Computed values

Compound & Space group & System & Method & Remark & Result & experimental value \\
\hline
Mn$_{3}$Pd$_{2}$Ni$_{2}$ & R3m & - & MACE-MPA-0 (machine-learned potential) & not the ground state & minimum optical phonon frequency ω$_{min}$ at the Γ point (imaginary modes negative) 54.73 cm⁻¹ & - \\
ZrWGe$_{2}$Si$_{2}$ & C2 & at the lattice parameters of TiWGe$_{2}$Si$_{2}$ & PBEsol & - & average DOS within approximately ±0.2 eV of the Fermi level 0.352 states/eV per atom & - \\
ordered AgTa$_{0.5}$Nb$_{0.5}$O$_{3}$ & R$\bar{3}$ & - & PBE & - & electron effective mass m* 0.46 mₑ & - \\
NaAgH2O2 & P21212 & +2% uniaxial strain along [100] & PBEsol & doubtful: the differences between the cells may be largely numerical noise or rounding & directional harmonic mean hole mass ⟨1/m$_{h}$*⟩⁻¹ 1.481 mₑ & - \\
chalcopyrite magnesium silicon phosphide & I$\bar{4}$2d & -0.8% [001] uniaxial strain & SCAN & - & calculated energy gap 1.57 eV & unstrained MgSiP2 (chalcopyrite, I-42d): band gap = 2.03 eV \\
zinc blende gallium nitride & F$\bar{4}$3m & +2% (110) biaxial strain & HSE06@PBE & - & calculated direct gap E$_{g}$,dir 2.646 eV & unstrained GaN (β, F-43m): band gap = 3.23 eV (300 K, direct) \\
ordered Hg$_{0.5}$Zn$_{0.5}$S & P3m1 & +0.5% (10$\bar{1}$0) biaxial strain & PBEsol & - & mean atomic volume 22.3 A^3/atom & - \\
Pb$_{3}$ZrTi$_{2}$O$_{9}$ & Cmmm & under an applied pressure of 8 GPa & r2SCAN & - & lattice parameter a 5.595 Å; b-axis length 16.76 Å; length of lattice vector c 3.980 Å; ρ$_{calc}$ 8.476 g/cc; average distance from each atom to its closest neighbor 2.073 Å; shortest O–neighbor distance in the first coordination shell 1.889 Å & - \\
Ga$_{2}$SbCl & P$\bar{6}$m2 & under an applied pressure of 0.5 GPa & LDA & - & mean atomic volume 25.2 A^3/atom & - \\
CuPt-ordered InGaP2 & R3m & -2.4% biaxial strain in the (10-10) plane & GFN1-xTB (tight binding) & - & mean atomic volume 23.4 A^3/atom & - \\
hexagonal PrH$_{3}$O$_{3}$ & - & - & PBE & - & calculated energy gap 0.31 eV & - \\
ordered Ge$_{0.5}$Si$_{0.5}$C & P3m1 & -1% (0001) biaxial strain & r2SCAN & - & calculated direct gap E$_{g}$,dir 3.502 eV & - \\
Cu2InAlO4 & C2/m & -0.5% uniaxial strain along [100] & PBEsol & - & lattice parameter a 11.45 Å; b-axis length 3.049 Å; length of lattice vector c 5.411 Å; ρ$_{calc}$ 5.909 g/cc; average distance from each atom to its closest neighbor 1.879 Å; shortest Al–neighbor distance in the first coordination shell 1.905 Å & - \\
Ga$_{2}$AlSb$_{3}$ & P3m1 & - & PBE & - & mean atomic volume 30.1 A^3/atom & - \\
Na$_{6}$CSe & P$\bar{6}$m2 & - & PET-MAD-S 1.6 (machine-learned potential) & - & heat of formation 0.04 eV atom⁻¹ & - \\
ordered HgTe$_{0.5}$S$_{0.5}$ & Cm & - & PBEsol & - & calculated energy gap 0.00 eV & - \\
rock salt potassium fluoride & - & +1% [001] uniaxial strain & PBE+D3(BJ) & - & ε$_{s}$ 6.0 & unstrained KF (NaCl type, Fm-3m): static permittivity = 5.5 (infrared reflectivity oscillator fit) \\
TaSiC$_{2}$ & R3m & -1.6% [1$\bar{1}$00] uniaxial strain & PET-OMAD-S (machine-learned potential) & - & mean atomic volume 12.1 A^3/atom & - \\
ordered Hg$_{0.75}$Zn$_{0.25}$Se$_{0.5}$Te$_{0.25}$S$_{0.25}$ & Pm & +2% (001) biaxial strain & MACE-MPA-0 (machine-learned potential) & - & strain energy 4.675 meV per atom; avg. in-plane stress (+ = tension) 1.227 GPa & - \\
O3-type sodium chromium disulfide & - & - & PBE & - & mean atomic volume 18.1 A^3/atom & volume = 17.77 Å³/atom (300 K, diffraction) \\
HAlO$_{2}$ & - & nanosheet & r2SCAN+D4 & - & VBM depth below vacuum 6.06 eV & - \\
ZrGe$_{2}$SiO$_{8}$ & Amm2 & - & HSE06 & - & calculated energy gap 2.81 eV & - \\
CuTiS$_{2}$ & P$\bar{3}$m1 & - & LDA & - & average DOS within approximately ±0.2 eV of the Fermi level 0.639 states/eV per atom; mean carrier speed at the Fermi energy 3.261 10⁵ m/s & - \\
ordered In$_{0.5}$Ga$_{0.25}$Al$_{0.25}$P & P$\bar{4}$m2 & +0.5% (001) biaxial strain & PET-OMat-S (machine-learned potential) & - & strain energy 0.378 meV per atom; avg. in-plane stress (+ = tension) 0.514 GPa & - \\